DFT results

In experiments on AgGaP2Se6 (α, orthorhombic, Pbca), the band gap is 2.6 eV. We ran rMS-RPBEl on AgGaP2Se6 [P-31c, #163] and found that its calculated band gap is 0.9 eV.
When Mn3Pt5 [P2/m, #10] (+1% biaxial (001) strain at constant perpendicular cell length) is calculated with HSE06 hybrid DFT, the calculated band gap is 0.0 eV.
We ran HSE06+D3 on SeOH2 [Pca21, #29] and found that its calculated band gap is 3.2 eV.
When Sn4GeSi3 [Cm, #8] (+0.8% (001) biaxial strain) is calculated with r2SCAN meta-GGA, the calculated band gap is 0.0 eV.
We ran DFT-LDA on MoZrVS6 [P3m1, #156] and found that its calculated band gap is 0.0 eV.
As measured, Ba2CaWO6 (I4/m) has a band gap of 3.6 eV (powder, diffuse reflectance). When cubic barium calcium tungstate is calculated with DFT-LDA, the calculated band gap is 2.8 eV.
We ran HSEsol on SiGe3 [P3m1, #156] (+3% (0001) biaxial strain) and found that its calculated band gap is 0.3 eV.
We ran HSE06 hybrid DFT on Y2SnN [P63/mmc, #194] and found that its calculated band gap is 0.0 eV.
When PtPdGe2Si2 [R-3m, #166] is calculated with r2SCAN meta-GGA, the calculated band gap is 0.0 eV.
When CrFe3 [Pm-3m, #221] is calculated with r2SCAN+SOC (remark: doubtful), the calculated band gap is 0.0 eV.
When La4Zn4Mg3In [Pm, #6] is calculated with HSE06 hybrid DFT, the calculated band gap is 0.0 eV.
When NbPt5Pd2 [I4/mmm, #139] (cell parameters taken from NbPt5Cu2) is calculated with WC, the calculated band gap is 0.0 eV.
We ran DFT (PBEsol) on TaMo2 [Fd-3m, #227] (cell parameters taken from TaCr2) and found that its calculated band gap is 0.0 eV.
When Cu2SiSe3 [Cc] (+0.75% biaxial strain in the (010) plane) is calculated with TASK, the calculated band gap is 1.1 eV.
When C6H3I3 [P212121, #19] is calculated with optB86b-vdW, the calculated band gap is 3.0 eV.
When SnPtTe4 [C2/m] is calculated with MS2, the calculated band gap is 0.0 eV.
When HfVSb [I4/mmm, #139] (+1% (110) biaxial strain) is calculated with BEEF-vdW, the calculated band gap is 0.0 eV.
We ran DFT (PBEsol) on Hf3ZrN4 [Pm-3m, #221] and found that its calculated band gap is 0.0 eV.
We ran MS2 on Ga2Sb2NP3 [P3m1] and found that its calculated band gap is 0.0 eV.
We ran HSE06 hybrid DFT on Ta2TiSiC4 [P3m1, #156] (+2% (10-10) biaxial strain) and found that its calculated band gap is 0.0 eV.
When Sb2O2Se [Immm, #71] (1.5 GPa) is calculated with rMS-RPBEl, the calculated band gap is 0.0 eV.
Experimentally, unstrained CuGaO2 (Pna21) has a band gap of 1.47 eV (powder, diffuse reflectance absorption edge). We ran HSE06 hybrid DFT on wurtzite-derived beta-copper gallium oxide (-2.4% biaxial (010) strain at constant perpendicular cell length) (remark: doubtful) and found that its calculated band gap is 1.0 eV.
We ran r2SCAN meta-GGA on Ga3N2Sb [R32] and found that its calculated band gap is 1.3 eV.
When C2N4O4S3 [C2/c, #15] (3 GPa) is calculated with DSH, the calculated band gap is 3.5 eV.